Simulation summary

compound & space group & case & functional & atomic volume [Å³ per atom] & observed \\
\hline
Ag & Fm-3m & - & PET-OMAD-S (machine-learned potential) & 16.6 & volume 17.05 Å³/atom (293 K, diffraction) \\
CuLiO$_{2}$ & C2/m & - & PET-OMAD-S (machine-learned potential) & 9.3 & - \\
CN$_{2}$NbTi$_{2}$ & I4/mmm & - & PET-MAD-S 1.6 (machine-learned potential) & 10.2 & - \\
MgSe$_{2}$Zn & R$\bar{3}$m & (0001) plane strained biaxially by -1% & PBEsol & 19.0 & - \\
fluorite-type H$_{2}$Ti & - & - & r2SCAN & 7.1 & volume 7.25 Å³/atom (diffraction) \\
SiSn & R$\bar{3}$m & - & PBE & 27.7 & - \\
BiIn$_{4}$P$_{3}$ & I$\bar{4}$2m & - & LDA & 27.1 & - \\
white tin (Sn) & - & (001) plane strained biaxially by -0.8% & PET-OMAD-S (machine-learned potential) & 26.5 & unstrained Sn (I41/amd): volume 27.06 Å³/atom (298 K, diffraction) \\
Li3Sb & Fm-3m & +1% uniaxial strain along [111] & PET-MAD-S 1.6 (machine-learned potential) & 17.6 & unstrained Li3Sb (Fm-3m): volume 17.64 Å³/atom (diffraction) \\
wurtzite BeO & P63mc & -1% biaxial strain in the (0001) plane & PBE & 6.9 & unstrained BeO (P63mc): volume 6.90 Å³/atom (diffraction) \\
SiW & Pm$\bar{3}$m & - & optB88-vdW & 14.4 & - \\
4H-SZn & P6$_{3}$mc & initial space group P63mc & PBEsol & 19.2 & volume 19.81 Å³/atom (4-layer polytype, diffraction) \\
L12 Pd$_{3}$Sc & - & - & r2SCAN & 15.7 & volume 15.79 Å³/atom (diffraction) \\
hexagonal La2O2S & P-3m1 & at 6 GPa & PBE & 19.1 & La2O2S (P-3m1) at ambient pressure: volume 19.70 Å³/atom (diffraction) \\
CuAu-type GaInP$_{2}$ & - & (001) plane strained biaxially by +2% & LDA & 22.8 & - \\
rocksalt HfN & Fm$\bar{3}$m & - & LDA & 11.1 & volume 11.53 Å³/atom (diffraction) \\
L12 Pd$_{3}$Ti & - & uniaxial strain ∥ [001]: -0.8% & LDA & 14.1 & unstrained Pd3Ti (Pm-3m): volume 13.94 Å³/atom (diffraction) \\
rocksalt CHf & - & - & PBE & 12.6 & - \\
NRuW & P4/nmm & - & PBE & 11.6 & - \\
defect chalcopyrite CdGa$_{2}$S$_{4}$ & - & P = 1.5 GPa & PET-OMAD-S (machine-learned potential) & 21.4 & CdGa2S4 (I-4) at ambient pressure: volume 22.37 Å³/atom (diffraction) \\
perovskite F$_{3}$KMg & - & - & LDA & 11.9 & volume 12.67 Å³/atom (diffraction) \\
Mo$_{2}$NbW & Fm$\bar{3}$m & - & PBE & 16.4 & - \\
LiIn & Pm-3m & - & PBE & 19.9 & LiIn (Fd-3m): volume 19.53 Å³/atom (diffraction) \\
rocksalt FRb & - & - & PBEsol & 22.1 & volume 22.43 Å³/atom (diffraction) \\